DFT results

We ran DFT-r2SCAN on BeB2O4 (space group Pc) and found that its ion-clamped dielectric constant (r²SCAN) is 2.94.
When Ca2LuO2N (space group I4/mmm) is calculated with DFT-r2SCAN, the ion-clamped dielectric constant (r²SCAN) is 5.23.
We ran DFT-r2SCAN on SrPdH4 (space group C2/c) and found that its ion-clamped dielectric constant (r²SCAN) is 5.16.
We ran DFT-r2SCAN on HP-Bi2O3 (space group P31c) and found that its ion-clamped dielectric constant (r²SCAN) is 6.38.
We ran DFT-r2SCAN on CdBeTe2 (space group P-4m2) and found that its ion-clamped dielectric constant (r²SCAN) is 7.30.
We ran DFT-r2SCAN on disodium ditungstate (space group Pnma) and found that its ion-clamped dielectric constant (r²SCAN) is 4.31.
In the lab, CeFe4P12 (Im-3) shows an electronic permittivity of 32 (filled skutterudite, cubic, single crystal, infrared reflectance with Kramers-Kronig analysis). We ran DFT-r2SCAN on filled skutterudite CeFe4P12 (space group Im-3) and found that its ion-clamped dielectric constant (r²SCAN) is 22.56.
We ran DFT-r2SCAN on ScIn(BO3)2 (space group R-3) and found that its ion-clamped dielectric constant (r²SCAN) is 3.54.
When InP (F-43m) is measured, the electronic permittivity is 9.52 (300 K). We ran DFT-r2SCAN on zinc blende indium monophosphide and found that its ion-clamped dielectric constant (r²SCAN) is 9.62.
We ran DFT-r2SCAN on Hf2ON2 (space group P1) and found that its ion-clamped dielectric constant (r²SCAN) is 6.48.
When Zn2InPSe2 (space group Imm2) is calculated with DFT-r2SCAN, the ion-clamped dielectric constant (r²SCAN) is 7.48.
When Be2B2O5 (space group Cm) is calculated with DFT-r2SCAN, the ion-clamped dielectric constant (r²SCAN) is 2.86.
When Zn2TiGeN4 (space group Pc) is calculated with DFT-r2SCAN, the ion-clamped dielectric constant (r²SCAN) is 6.36.
In the lab, SiC (P63mc) shows an electronic permittivity of 6.51 (in the basal plane, long-wavelength limit of Cauchy fit to measured indices). We ran DFT-r2SCAN on 2H-SiC (space group P63mc) and found that its ion-clamped dielectric constant (r²SCAN) is 6.59.
We ran DFT-r2SCAN on Mg2SiO4 (space group Cmc21) and found that its ion-clamped dielectric constant (r²SCAN) is 3.08.
We ran DFT-r2SCAN on Be2AlF7 (space group R-3) and found that its ion-clamped dielectric constant (r²SCAN) is 1.72.
Measurements on Li2O (Fm-3m) find an electronic permittivity of 2.68 (infrared reflectivity). We ran DFT-r2SCAN on dilithium oxide (space group Pn-3m) and found that its ion-clamped dielectric constant (r²SCAN) is 2.84.
We ran DFT-r2SCAN on KTaS2 (space group P6_3/mmc) and found that its ion-clamped dielectric constant (r²SCAN) is 10.24.
We ran DFT-r2SCAN on CuAl2Si2As5 (space group P1) and found that its ion-clamped dielectric constant (r²SCAN) is 11.54.
When HgBe3Te4 (space group I-42m) is calculated with DFT-r2SCAN, the ion-clamped dielectric constant (r²SCAN) is 8.14.
When gallium(II) oxide (space group Imm2) is calculated with DFT-r2SCAN, the ion-clamped dielectric constant (r²SCAN) is 4.10.
When Ti3SnO8 (space group Immm) is calculated with DFT-r2SCAN, the ion-clamped dielectric constant (r²SCAN) is 6.09.
When ScAl3N4 (space group Amm2) is calculated with DFT-r2SCAN, the ion-clamped dielectric constant (r²SCAN) is 4.92.
When InPS4 (space group I-4) is calculated with DFT-r2SCAN, the ion-clamped dielectric constant (r²SCAN) is 5.32.
We ran DFT-r2SCAN on GaSiAsSe (space group R3m) and found that its ion-clamped dielectric constant (r²SCAN) is 8.44.
When AgGaSiTe4 (space group I-4) is calculated with DFT-r2SCAN, the ion-clamped dielectric constant (r²SCAN) is 8.95.
We ran DFT-r2SCAN on GaBF4 (space group I-42m) and found that its ion-clamped dielectric constant (r²SCAN) is 2.29.
When Nb(BO3)(TeO3) (space group P3) is calculated with DFT-r2SCAN, the ion-clamped dielectric constant (r²SCAN) is 4.77.
We ran DFT-r2SCAN on Cs4SCl2 (space group Cmmm) and found that its ion-clamped dielectric constant (r²SCAN) is 2.67.
We ran DFT-r2SCAN on GeSi7C8 (space group Pmm2) and found that its ion-clamped dielectric constant (r²SCAN) is 6.66.
When Be2Si2C3 (space group I-4m2) is calculated with DFT-r2SCAN, the ion-clamped dielectric constant (r²SCAN) is 6.84.
When Ag2TiS3 (space group P31m) is calculated with DFT-r2SCAN, the ion-clamped dielectric constant (r²SCAN) is 13.24.